DFT (PBEsol) predicts that Cd3Sn3Bi2AsSb3 (space group Cm) has a volume of 34 Å³ per atom.

vdW-DF-C09 gives V3In (space group Pm-3n) a volume of 15 Å³ per atom.

PET-MAD-S 1.6 (machine-learned potential) gives RaAlInTe4 (space group I222) (+2.4% uniaxial strain along [100]) a volume of 40 Å³ per atom.

Experimentally, Sr3V2O8 (R-3m) has a volume of 14.10 Å³/atom (diffraction). MS-B86bl gives palmierite-type strontium orthovanadate a volume of 15 Å³ per atom.

rVV10 gives BiPSe$_2$I$_2$ (space group Pm) a volume of 33 Å³ per atom.

r²SCAN+D3(BJ) predicts that ordered SrRu$_2$SiAs$_{0.5}$P$_{0.5}$ (space group Amm2) (-3% uniaxial strain along [010]) has a volume of 18 Å³ per atom.

SevenNet-l3i5 (machine-learned potential) predicts that Rb$_4$BeAs$_2$ (space group R-3m) has a volume of 41 Å³ per atom.

DFT (PBEsol) gives SrSc$_2$SnO$_6$ (space group R3) (at 4 GPa) a volume of 12 Å³ per atom.

r2SCAN meta-GGA gives AlBN$_2$ (space group Pmn2$_1$) a volume of 8 Å³ per atom.

Experimentally, unstrained Si (Ia-3) has a volume of 18.26 Å³/atom (diffraction). MS1 gives BC8 silicon (+0.5% biaxial strain in the (111) plane) a volume of 18 Å³ per atom.

r2SCAN meta-GGA predicts that GaAlN2 (space group R-3m) (at 6 GPa) has a volume of 9 Å³ per atom.

DFT (PBEsol) gives ordered Mg$_{0.4}$Cd$_{0.6}$S (space group R-3m) a volume of 19 Å³ per atom.

r2SCAN meta-GGA predicts that CoAg$_7$ (space group I4/mmm) (remark: not the ground state) has a volume of 17 Å³ per atom.

r2SCAN meta-GGA gives Co2Pt2NiAl (space group P4mm) a volume of 13 Å³ per atom.

DFT-LDA predicts that RuCu$_2$Ag (space group F-43m) has a volume of 13 Å³ per atom.

In experiments on CaCl2 (Pnnm), the volume is 28.09 Å³/atom (diffraction). r²SCAN+rVV10 predicts that calcium chloride (space group R-3m) has a volume of 27 Å³ per atom.

r²SCAN+rVV10 predicts that delafossite PdCoO$_2$ has a volume of 10 Å³ per atom.

rVV10 gives CrFe$_4$Pd (space group F-43m) (remark: doubtful) a volume of 13 Å³ per atom.

HSE06 hybrid DFT gives YCu2Ag2Zn2 (space group Imm2) a volume of 17 Å³ per atom.

In experiments on CO2 (Pa-3) at ambient pressure, the volume is 14.82 Å³/atom (150 K, diffraction). HSE06+D3 predicts that CO2 (space group P42/mnm) (at 6 GPa) has a volume of 11 Å³ per atom.

PET-MAD-S 1.6 (machine-learned potential) gives Rb4SeS5 (space group Cm) a volume of 31 Å³ per atom.

PET-OMAD-S (machine-learned potential) predicts that Cu$_2$Al$_3$ (space group P-3m1) has a volume of 14 Å³ per atom.

DFT (PBEsol) gives AgTi4 (space group I4/mmm) a volume of 17 Å³ per atom.

SevenNet-l3i5 (machine-learned potential) predicts that ordered Hf$_{0.5}$Ti$_{0.5}$B$_2$ (space group Pmmm) has a volume of 9 Å³ per atom.

mBEEF predicts that NbAu$_3$ (space group P4/mmm) has a volume of 17 Å³ per atom.

MACE-MPA-0 (machine-learned potential) gives HfSnO$_4$ (space group C2/c) a volume of 12 Å³ per atom.

rSCAN predicts that Ta2AuSi (space group P4/mmm) has a volume of 16 Å³ per atom.

MACE-MPA-0 (machine-learned potential) gives LaRh$_2$Pt$_3$ (space group Cmmm) a volume of 19 Å³ per atom.

MS2 predicts that Nb$_2$MoAu (space group Fm-3m) has a volume of 17 Å³ per atom.

PET-OMat-S (machine-learned potential) gives Ta$_3$CuZn$_2$ (space group P4/mmm) a volume of 16 Å³ per atom.

PET-OMat-S (machine-learned potential) gives AlB$_3$P$_2$As$_2$ (space group P3m1) a volume of 15 Å³ per atom.

HSE06 hybrid DFT predicts that HfTiMoPt (space group P4mm) has a volume of 17 Å³ per atom.